* CsZnSbBr4Cl2 in C2, #5: DD-r2SCANH calculated band gap 5.0 eV
* PdSb2 in Pnnm: DFT-PBEsol volume 23 Å³/atom; vs experimental value: PdSb2 (Pa-3): volume 22.51 Å³/atom (diffraction)
* Sc2Co3Ga in R-3m, #166, +1% uniaxial strain along [1-100], other dimensions held: DFT-PBEsol calculated band gap 0.0 eV
* MgZnHg4Se4Te2 in Cm: DFT (r2SCAN) (remark: doubtful: the gap is so narrow that the bands may be inverted) hole mass (harmonic mean over directions) 0.095 m_e
* HfPtCuSi2 in I-4m2, #119: MACE-MPA-0 (machine-learned potential) volume 15 Å³/atom
* Sc2AuIn in P4/mmm, #123: TASK calculated band gap 0.0 eV
* triiron aluminide (Fe3Al) in Fm-3m, #225: DFT (r2SCAN) lattice constant a 5.788 Å, density 6.662 g/cm³, mean distance to the nearest neighbour 2.506 Å; vs experimental value: a = 5.791 Å (D0_3), density 6.7 g/cm³
* VRuIrGa in F-43m, at 1.5 GPa: r2SCAN+rVV10 density of states within about 0.2 eV of the Fermi level 0.673 states/eV per atom, mean Fermi velocity 1.792 10⁵ m/s, spin polarisation near the Fermi level 97.08 %, largest spin moment on one atom 1.067 μB
* Ba2NiAgN in P4/mmm, #123: DFT-PBEsol density of states within about 0.2 eV of the Fermi level 0.505 states/eV per atom, shear modulus (Hill average) 29.14 GPa, Young's modulus (Hill average) 75.26 GPa, elastic constant C11 101.3 GPa, elastic constant C12 25.20 GPa, elastic constant C13 27.70 GPa
* Nb6Ga2C in P4/mmm: PBEsol+DMFT largest lasting moment of a d shell in the paramagnet 0.114 μB, largest instantaneous moment of a d shell 1.725 μB, mass enhancement of the quasiparticles 1.111
* Mg3Hf3NiPd5 in Cmm2, #35, at 16 GPa: PET-MAD-S 1.6 (machine-learned potential) lowest optical phonon at the zone centre (negative if imaginary) 50.75 cm⁻¹
* Cs2PbBrI3 in Immm, #71: DFT-PBEsol mean electronic relative permittivity 4.306, long-wavelength refractive index (mean over directions) 2.075
* zinc metagermanate ilmenite, +1.2% biaxial strain in the (0001) plane: DFT (r2SCAN) volume 10 Å³/atom
* BaCu3O4 in Cmmm, +3% biaxial strain in the (010) plane, other dimensions held: PBEsol+D3(BJ) density of states within about 0.2 eV of the Fermi level 0.341 states/eV per atom, spin polarisation near the Fermi level 1.04 %, largest spin moment on one atom 0.218 μB
* Co2NiSi3P6 in C2, +2.4% biaxial strain in the (010) plane: DFT-PBEsol lowest optical phonon at the zone centre (negative if imaginary) 53.17 cm⁻¹
* Cd5Mn3Se4Te4 in R3m, on the lattice of Cd5Zn3Se4Te4: PBEsol+DMFT largest lasting moment of a d shell in the paramagnet 4.502 μB, largest instantaneous moment of a d shell 4.545 μB
* CsScSeTe in R3m, #160: DFT-PBEsol (remark: without LO-TO splitting) top optical phonon 252 cm-1
* TaIr7 in Fm-3m, #225: DFT (r2SCAN) density 21.82 g/cm³, mean distance to the nearest neighbour 2.738 Å, lattice constant a 7.745 Å, mean distance from the Ta site to its 12 nearest neighbours 2.738 Å
* Cs2PdClBr3 in Amm2: vdW-DF3-opt1 energy of formation -1.5 eV/atom
* CrC in Fm-3m: hybrid DFT (HSE06) density of states within about 0.2 eV of the Fermi level 0.161 states/eV per atom, spin polarisation near the Fermi level 63.40 %, largest spin moment on one atom 2.316 μB
* L12 MnNi3: TPSS net moment 1.3 μB/atom; vs experimental value: saturation moment per atom 1.1 μB (Cu3Au type, 0 K, ordered)
* BiInS3 in Cmc21: DFT (LDA) calculated band gap 1.5 eV; vs experimental value: BiInS3 (Pnma): band gap 1.3 eV (film, 500 nm, optical absorption)
* Cd4Zn2Se2TeS3 in P1, #1: DFT (LDA) (remark: doubtful: it includes the strain energy of another functional's geometry) energy of mixing from Cd2ZnSeTe2 and Cd2ZnSeS2 in the Cmc21 structure 10.53 meV/atom
* Sr2AuSb in Fm-3m, #225: vdW-DF3-opt2 energy of formation -1.0 eV/atom